First-principles data

| crystal | space group | system | expt. | method | remark | result |
|---|---|---|---|---|---|---|
| monoclinic ordered ZrSnS2.5Se1.5 | Cm | neutral Se_Sn (next to 5 S and 1 Se), vs. pure elements, 24 atoms/cell | - | DFT-LDA | - | ΔEf 1.79 eV |
| CdI2-type magnesium iodide | P-3m1 | freestanding sheet, 2 monolayers | - | DFT-LDA | - | computed lowest direct bandgap 3.828 eV |
| tetragonal SnCd2Te3 | I4/mmm | (100) slab, d_slab = 6.6 Å | - | DFT-LDA | - | density of states within about 0.2 eV of the Fermi energy 0.406 states/eV per atom |
| cubic ordered Sn0.375Si0.625 | P-43m | - | - | DFT (PBE) | - | average volume per atom 25.8 Å³ per atom |
| tetragonal dinickel boride (Ni2B) | I4/mcm | - | - | DFT (PBEsol) | - | density of states within about 0.2 eV of the Fermi energy 0.607 states/eV per atom |
| K2NaAlF6 | Fm-3m | (110) surface, 5.7 Å film | - | r2SCAN meta-GGA | - | ⟨dNN⟩ 2.001 Å; height difference between the highest and lowest nuclei in the film 4.950 Å; separation of the closest pair of atoms 1.753 Å |
| GaP | - | (11-20) film, about 8 Å thick, with N for the outermost P | - | PBE+D3 | - | IP 5.15 eV |
| GePtS2Se2 | P2/m | sheet, 1 layer | - | DFT-LDA | - | computed lowest direct bandgap 1.217 eV |
| monoclinic Hf3TiAuZn | Cm | - | - | optB88-vdW | doubtful: it includes the strain energy of another functional's geometry | ΔH_mix relative to Hf4AuZn (C2/m) and Ti4AuZn (C2/m) 9.612 meV per atom |
| orthorhombic In3AsSb2 | Imm2 | (010) slab, d_slab = 13.5 Å | - | HSE06 hybrid DFT | - | electron affinity (EA) 3.94 eV |
| zinc blende scandium nitride | - | neutral Li_i, N-rich limit, 32-atom supercell | - | PET-OMat-S (machine-learned potential) | - | ΔEf -0.58 eV |
| hexagonal tantalum diselenide (TaSe2) | P6_3/mmc | freestanding sheet, 3 monolayers | TaSe2 (P63/mmc): work function = 5.5 eV (film, 4 layers, in-situ ultraviolet photoemission) | optB88-vdW | - | electron work function 5.61 eV |
| cubic hafnium(IV) nitride | I-43d | - | band gap = 1.8 eV (cubic Th3P4 type, nearly direct; spectroscopy combined with theory, soft X-ray spectroscopy) | DFT-LDA | - | computed widest gap in the density of states around EF 0.874 eV; computed gap between the highest occupied and lowest unoccupied levels 0.874 eV |
| monoclinic Al5InN6 | P2/m | neutral V_Al (site 3 of 3), vs. pure elements, 24 atoms/cell | - | LAK | doubtful: it includes the strain energy of another functional's geometry | ΔEf 7.92 eV |
| hexagonal magnesium sulfide (MgS) | P6_3mc | (10-10) slab, d_slab = 10.4 Å | - | PBE0@PBE | - | computed lowest direct bandgap 4.341 eV |
| monoclinic ordered W0.75Mo0.25TeSe | Pm | - | - | PBE+D3(BJ) | - | average volume per atom 22.4 Å³ per atom |
| PbCd4S5 | C2/m | (010) surface, 7.8 Å film | - | WC | - | electron affinity (EA) 4.10 eV |
| Sc2AlInN4 | Cm | - | - | r²SCAN+D3(BJ) | - | formation enthalpy -1.40 eV atom⁻¹ |
| CoIrSi2 | Pmn21 | - | - | MACE-MPA-0 (machine-learned potential) | doubtful: it relaxed to a cell whose proportions differ from the given one's by over 8% | Hill shear modulus 89.95 GPa; E_VRH 232.7 GPa; highest Gamma-point phonon wavenumber of the calculated cell 458.1 cm-1; ΔH_mix relative to IrSi (Pnma) and CoSi (Pnma) 3.332 meV per atom |
| tetragonal ordered In0.25Ga0.5Al0.25P | P-4m2 | N_P (next to 2 Al and 2 Ga), 1 in every 16 substituted | - | DFT (PBEsol) | - | ΔE_sub 0.26 eV |
| Bi3SbTe6 | Cm | sheet, 3 layers | - | rVV10 | - | computed lowest direct bandgap 0.376 eV |
| tetragonal PtCd2Zn | P4/mmm | - | - | PET-MAD-S 1.6 (machine-learned potential) | - | average volume per atom 17.4 Å³ per atom |
| TiSi | - | (100) film, about 13 Å thick | - | DFT (PBEsol) | - | lattice constant a 3.623 Å; cell length b 4.964 Å; ⟨dNN⟩ 2.448 Å; height difference Δz between the highest and lowest atoms 11.29 Å |
| boron phosphide (BP) | - | (110)-oriented film, around 10 Å in thickness | - | DFT (PBEsol) | - | lattice constant a 3.196 Å; cell length b 4.521 Å; ⟨dNN⟩ 1.924 Å; height difference Δz between the highest and lowest atoms 8.263 Å |